{"formula": "TaMnPd2", "sg": "I4/mmm, tetragonal", "xc": "GGA-PBEsol", "remark": "not the ground state", "DOS within ~0.2 eV of EF [states/eV per atom]": 0.649, "average Fermi velocity [10⁵ m/s]": 4.331, "spin polarization near EF [%]": -44.26, "highest spin magnetic moment among all atomic sites [μ_B]": 2.766, "magnetocrystalline anisotropy energy density (positive for an easy axis) [MJ/m³]": -10.69, "M_orb for the most magnetic atomic species [μ_B]": -0.002}
{"formula": "Cr2PtCu", "sg": "P4/mmm, tetragonal", "xc": "r²SCAN", "DOS within ~0.4 eV of EF [states/eV per atom]": 0.914, "highest spin magnetic moment among all atomic sites [μ_B]": 3.198}
{"formula": "Cs2Mg2KTlTe4", "sg": "Cm, monoclinic", "case": "under +4.5% shear between [100] and [010]", "xc": "r²SCAN", "effective mass of electrons [m₀]": 0.69}
{"formula": "SiSe2", "sg": "P-3m1, trigonal", "xc": "HSE06+D3(BJ)", "V/N [Å3/atom]": 20.1, "measured": "SiSe2 (Ibam): volume = 28.28 Å³/atom (diffraction)"}
{"formula": "21R-SiC", "sg": "R3m", "case": "at 2 GPa", "xc": "GFN1-xTB (tight binding)", "directional harmonic mean hole mass ⟨1/mh*⟩⁻¹ [m₀]": 0.889, "measured": "SiC (6H, P63mc): hole mass = 1 m_e (p-type, Hall measurements)"}
{"formula": "ordered La3In0.5Ga0.5", "sg": "P-6m2, hexagonal", "xc": "GGA-PBEsol", "formation energy [eV atom⁻¹]": -0.30}
{"formula": "hexagonal USi2", "case": "ε_biax = +3% in the (10-10) plane", "xc": "LDA", "total magnetic moment per atom [Bohr magnetons per atom]": 0.43}
{"formula": "Pb3GeTeSSe2", "sg": "C2/m, monoclinic", "xc": "r²SCAN", "effective mass of electrons [m₀]": 0.17}
{"formula": "CdIn2S4", "sg": "R-3m, rhombohedral", "xc": "r2SCAN+D3(BJ)", "V/N [Å3/atom]": 21.7, "measured": "CdIn2S4 (Fd-3m): volume = 22.48 Å³/atom (diffraction)"}
{"formula": "SrBaBi", "sg": "I4/mmm, tetragonal", "case": "lattice fixed to that of SrBaSb", "xc": "mTASK", "calculated band gap Eg [eV]": 0.00}
{"formula": "Sr2CoB2O6", "sg": "C2/m, monoclinic", "case": "ε_biax = +3% in the (001) plane", "xc": "vdW-DF", "remark": "doubtful: the run may have ended in a false, metastable or unconverged electronic or spin state", "calculated band gap Eg [eV]": 0.00, "measured": "unstrained Sr2CoB2O6 (C2/m): band gap = 3.5 eV (powder, UV-vis diffuse reflectance)"}
{"formula": "C6H8FNO2", "sg": "P4_1, tetragonal", "xc": "HSEsol", "calculated minimum direct band gap [eV]": 6.909}
{"formula": "PtCo4Ni3", "sg": "P3m1", "xc": "r2SCAN+rVV10", "DOS within ~0.2 eV of EF [states/eV per atom]": 0.983, "spin polarization near EF [%]": -71.33, "highest spin magnetic moment among all atomic sites [μ_B]": 1.978}
{"formula": "FeSb2O6", "sg": "P-31c, trigonal", "xc": "GGA-PBEsol", "DOS within ~0.4 eV of EF [states/eV per atom]": 0.313, "spin polarization near EF [%]": -79.25, "highest spin magnetic moment among all atomic sites [μ_B]": 3.661, "relative energy vs. the P-31m ordering with 67% heteroatomic pairs [meV atom⁻¹]": -24.46}
{"formula": "C5H4N2O3S2", "sg": "P-1", "case": "at 1.5 GPa", "xc": "r2SCAN+D3(BJ)-ATM", "calculated band gap Eg [eV]": 2.19}
{"formula": "C13H16Ru", "sg": "P-1, triclinic", "case": "under 4 GPa", "xc": "DD-RSH-CAM", "calculated minimum direct band gap [eV]": 5.401}
{"formula": "La2FeAlO6", "sg": "C2/m", "case": "+2% biaxial strain in the (001) plane", "xc": "optB88-vdW", "total magnetic moment per atom [Bohr magnetons per atom]": 0.50}
{"formula": "Mn3Si", "sg": "Pm-3n, cubic", "xc": "OFR2", "remark": "doubtful", "V/N [Å3/atom]": 10.7, "measured": "Mn3Si (Fm-3m): volume = 11.67 Å³/atom (diffraction)"}
{"formula": "V4InC2As", "sg": "P-6m2, hexagonal", "xc": "PET-OMat-S (machine-learned potential)", "remark": "without LO-TO splitting", "top zone-centre optical mode [cm⁻¹]": 647}
{"formula": "Fr2CuCl5", "sg": "P4/mmm, tetragonal", "case": "ε_biax = -1.5% in the (001) plane", "xc": "r²SCAN", "remark": "doubtful: the k-mesh, or the interpolation on it, may be too coarse", "total magnetic moment per atom [Bohr magnetons per atom]": 0.14}
{"formula": "GeSi5", "sg": "P3m1", "case": "+2.4% uniaxial strain along [11-20]", "xc": "GFN1-xTB (tight binding)", "E(ε) − E(0) [meV atom⁻¹]": 4.678, "uniaxial stress σ (positive in tension) [GPa]": 2.740}
{"formula": "SeO2", "sg": "Pmc2_1, orthorhombic", "case": "ε_biax = -1.5% in the (100) plane", "xc": "HSE06+D3", "calculated band gap Eg [eV]": 5.16}
{"formula": "Li2SiO3", "sg": "Cmc2_1, orthorhombic", "case": "uniaxial ε_[010] = +3.6%, ε⊥ = 0", "xc": "HSE06@PBE", "calculated minimum direct band gap [eV]": 7.201}
{"formula": "BaSrIrO4", "sg": "Cmmm, orthorhombic", "xc": "GGA-PBEsol", "formation energy [eV atom⁻¹]": -2.00}